Simulation summary

A two-dimensional structure of monoclinic C2MnO6 (space group P21/c, monoclinic) (1 monolayer) was studied in LDA+U, where its CBM depth below vacuum equals 7.1 eV.

A two-dimensional structure of Br8CdHg2Mg was studied in PBE, where its CBM depth below vacuum equals 4.9 eV.

Within r2SCAN, the (0001) surface of hcp In (space group P63/mmc) (13.2 Å film) is found to have a specific surface energy of 0.4 J/m². In the lab, In (I4/mmm) shows a mean surface energy of 0.63 J/m² (generally measured just below melting point).

The (100) surface plane of tetragonal LaPd2Sb2 (space group P4/nmm, tetragonal) (thickness t = 4.6 Å) was studied in LDA, where its electron work function equals 4.5 eV.

Within LDA, In substituting for Si in a sheet of SiTe2 (25% In) (remark: doubtful) is found to have an electron work function of 5.0 eV.

A neutral H interstitial in GaAlSb2 (space group C2/m) (32-atom cell) was studied in PBE, where its DOS near E_F (about ±0.4 eV) equals 0.390 states/eV per atom.

Within PBE, trigonal MoO9W2 (space group P-3m1, trigonal) is found to have a formation energy per atom of -2.1 eV atom⁻¹.

monoclinic BiK6S8Sb (space group Cm, monoclinic) was studied in PBE+D3 (remark: doubtful), where its computed electronic band gap equals 1.2 eV.

tetragonal Ba2O8TeW (space group I-4, tetragonal) was studied in HSE06@PBE, where its computed electronic band gap equals 4.9 eV.

Within PBEsol, the (100) surface of SnSi2Ge3 (space group I-4m2) (6.1 Å film, hydrogen-capped) is found to have a VBM depth below vacuum of 4.5 eV.

monoclinic GaInO6Sc2 (space group Cm, monoclinic) was studied in SevenNet-0 (machine-learned potential), where its incompressibility equals 126 GPa.

The (11-20) surface plane of rhombohedral Al2GaInP4 (space group R3m, rhombohedral) (thickness t = 7.9 Å) was studied in r2SCAN (remark: doubtful: it includes the strain energy of another functional's geometry), where its specific surface energy equals 0.9 J/m².

Within rev-vdW-DF2, a neutral molybdenum antisite on the selenium site (Mo_Se) (site 2 of 4) in trigonal Mo3S4Se4Ta (space group P3m1, trigonal) (simulation box of 36 atoms) is found to have an average outward relaxation of the first-neighbor shell around the defect of -0.229 Å and a largest displacement of a host atom of 0.244 Å.

A neutral silicon monovacancy (V_Si) (site 2 of 2) in trigonal C3NbSi2 (space group P3m1, trigonal) (supercell size: 24 atoms, reference: pure elements) was studied in SCAN (remark: doubtful: it includes the strain energy of another functional's geometry), where its energy of formation equals 5.0 eV.

Within r2SCAN, monoclinic Ge3O8Si (space group C2, monoclinic) is found to have a mean bond length at the Si site for 4-fold coordination of 1.621 Å and a mean bond length at the Ge site for 4-fold coordination of 1.742 Å.

The (11-20) surface of MgZn3S2Se2 (space group P3m1) (10.0 Å film) was studied in HSE06@PBE, where its VBM depth below vacuum equals 6.6 eV.

Within PBE, orthorhombic Ge2N2O (space group Cmc21, orthorhombic) is found to have a formation energy per atom of -0.5 eV atom⁻¹.

3R-MoSe2 (space group R3m) was studied in LDA, where its computed electronic band gap equals 0.8 eV. In experiments on MoSe2 (R3m), the optical gap is 1.54 eV (nanostructure, 1 layer, photoluminescence).

The (11-20) surface of PbCdSSe (space group R3m) (4.2 Å film) was studied in r2SCAN, where its computed E_g (direct) equals 2.260 eV.

Within r2SCAN, hexagonal Co12Ir3Pd (space group P-6m2, hexagonal) is found to have a DOS near E_F (about ±0.4 eV) of 0.821 states/eV per atom, a spin polarisation in the vicinity of the Fermi level of -49.26 % and a largest on-site spin moment of 2.005 Bohr magnetons.

Within PBE+D3(BJ), Zr substituting for Ti (site 1 of 2) in LiTi3S6 (space group P-3m1) (1 in 12) is found to have a lattice parameter a of 3.387 Å, a cell parameter along the c axis of 17.19 Å, a ⟨d_NN⟩ (dopant site, 6-fold coordination) of 2.521 Å and a volume change per atom of 1.472 %.

monoclinic Bi4I4SSe3 (space group Pm, monoclinic) was studied in LDA, where its formation energy per atom equals -0.6 eV atom⁻¹.

Within PBEsol, Si3Ge2Sn (space group Cm) is found to have an arithmetic mean of the Voigt and Reuss shear moduli of 47.86 GPa and a Hill Young's modulus E_H of 118.0 GPa.

rhombohedral FeLa2O6Sc (space group R-3, rhombohedral) was studied in r2SCAN+rVV10 (remark: not the ground state), where its volume equals 13 Å³/atom.